Computed values

PBEsol gives tetragonal FeSc2Mg (#123) a density of states N(E) averaged over approximately E_F ± 0.2 eV of 0.468 states/eV per atom, a Hill-averaged Poisson ratio of 0.280, a speed of sound (longitudinal, polycrystalline) of 5.530 km s⁻¹, a transverse acoustic velocity v_T in polycrystalline form of 3.055 km s⁻¹ and a θ_D^el of 381.2 K.
HLE17 predicts that tetragonal AlYSc2N4 (#99) has a computed smallest direct gap of 0.517 eV.
r2SCAN+SOC gives Ir4SiGe (Pmn21) a density of states N(E) averaged over approximately E_F ± 0.4 eV of 0.490 states/eV per atom.
mBEEF gives orthorhombic TiCu2S2Te (#44) a directionally averaged hole effective mass (harmonic mean) of 0.582 m0.
OFR2 predicts that YInOTe2 (P4/nmm) (on the lattice of YInOSe2) has a computed bandgap energy of 0.00 eV.
r2SCAN+rVV10 gives Sr2NiTaO6 (Fm-3m) (no spin) (remark: doubtful: it includes the strain energy of another functional's geometry) a relative energy E_rel (FM-initialized state taken as zero) of 416.1 meV per Ni atom.
PBEsol gives tetragonal CoRuSc4 (#97) (under 2 GPa) a density of states N(E) averaged over approximately E_F ± 0.2 eV of 1.036 states/eV per atom.
MACE-MPA-0 (machine-learned potential) gives SrB2S4 (R-3) (+1% biaxial strain in the (0001) plane) a volume of 23.7 Å3/atom. As measured, unstrained SrB2S4 (R-3) has a volume of 21.93 Å³/atom (diffraction).
PBEsol gives tetragonal Rh2V5Ta (#115) ((001) plane strained biaxially by +1%) a strain energy of 3.887 meV/atom and an average in-plane stress (σ_xx + σ_yy)/2 (tensile > 0) of 4.703 GPa.
r²SCAN predicts that monoclinic AgAu6Nb (#12) (uniaxially strained by -2.4% along [001]) has a volume of 17.4 Å3/atom.
PBEsol predicts that tetragonal AlCr (#129) has a θ_D^el of 646.9 K.
MACE-MPA-0 (machine-learned potential) gives rhombohedral CuBiO2 (#166) an elastic constant C44 of 12.56 GPa, a Hill-averaged Poisson ratio of 0.389, a speed of sound (longitudinal, polycrystalline) of 3.901 km s⁻¹, a transverse acoustic velocity v_T in polycrystalline form of 1.662 km s⁻¹ and a θ_D^el of 215.9 K.
r2SCAN+rVV10 gives monoclinic C2H6Zn (#14) (under 1 GPa) an electron effective mass of 1.77 m0.
PBEsol gives tetragonal Sn4ZnCu3La2 (#115) ((001) plane strained biaxially by +0.75%) a density of states N(E) averaged over approximately E_F ± 0.2 eV of 0.276 states/eV per atom, a strain energy of 0.813 meV/atom and an average in-plane stress (σ_xx + σ_yy)/2 (tensile > 0) of 0.859 GPa.
HSE03 predicts that monoclinic Al3P2As (#15) (remark: doubtful: it includes the strain energy of another functional's geometry) has a relative energy E_rel (reference: Immm ordering) of 1.529 meV/atom.
PBEsol predicts that tetragonal Ga4ZnMn5 (#123) has a net spin moment of 1.23 μB per atom.
DD-RSH-CAM predicts that orthorhombic gallium vanadate (#65) (keeping the GaTaO4 lattice) has a computed bandgap energy of 2.24 eV.
HSE06+BSE gives monoclinic germanium tetrafluoride (#15) ((010) plane strained biaxially by +1%) a binding energy of the lowest Q = 0 exciton of 3.819 eV, a spectral position of the lowest-energy bright exciton of 5.264 eV and a refractive index at λ = 589 nm from the Bethe–Salpeter equation of 1.436.
rVV10+SOC gives monoclinic IrCe2Ge (#11) a net spin moment of 0.19 μB per atom.
LDA predicts that rhombohedral In7PAs4Sb2 (#160) has a volume of 28.9 Å3/atom.
r²SCAN gives hexagonal Al3Pt2Ce (#191) a volume of 17.8 Å3/atom.
PET-OMat-S (machine-learned potential) predicts that L21 AlCo2Mn ((001) plane strained biaxially by -1.5%) has a volume of 11.3 Å3/atom.
r²SCAN predicts that tetragonal Sn2PbSrO6 (#121) ((100) plane strained biaxially by +3%) (remark: doubtful: two programs disagree under PBEsol) has a strain energy of 20.61 meV/atom.
PBEsol predicts that rhombohedral Ga2Ca (#166) has a volume of 23.9 Å3/atom.
HSE06+D3 predicts that F (Cmce) (at 8 GPa) has a largest F–ligand distance in the first coordination shell of 1.385 Å and a volume change of -31.99 %.
LDA predicts that monoclinic Bi2Cd2MgCaBa2As2 (#8) (remark: doubtful: the gap is so narrow that the bands may be crossed or inverted) has a computed bandgap energy of 0.03 eV.
r²SCAN predicts that rhombohedral ordered Ca3Mo0.5W0.5O6 (#148) (uniaxially strained by +3% along [11-20]) (remark: doubtful) has an electron effective mass of 4.89 m0.
HSE06+BSE predicts that BaHfSb2O8 (P-3m1) has a binding energy of the lowest Q = 0 exciton of 1.278 eV, a spectral position of the lowest-energy bright exciton of 3.014 eV, an onset of the high-absorption region (α ≥ 10/μm) of 2.923 eV, a reflectivity at 589 nm of 10.33 % and a n at 589 nm of 1.948.
PBEsol predicts that tetragonal Cu2TiSc (#123) has a ΔE_f of -0.14 eV atom⁻¹.
PET-OMat-S (machine-learned potential) predicts that Ni5Au (P4/mmm) (remark: without LO-TO splitting) has a highest Γ-point phonon frequency of 268 1/cm.
rVV10 gives C12H8Br2AgN4 (P-1) (remark: without LO-TO splitting) a highest Γ-point phonon frequency of 3116 1/cm.
PET-OMat-S (machine-learned potential) gives trigonal VTiZrN3 (#156) ((11-20) plane strained biaxially by -3%) a volume of 9.9 Å3/atom.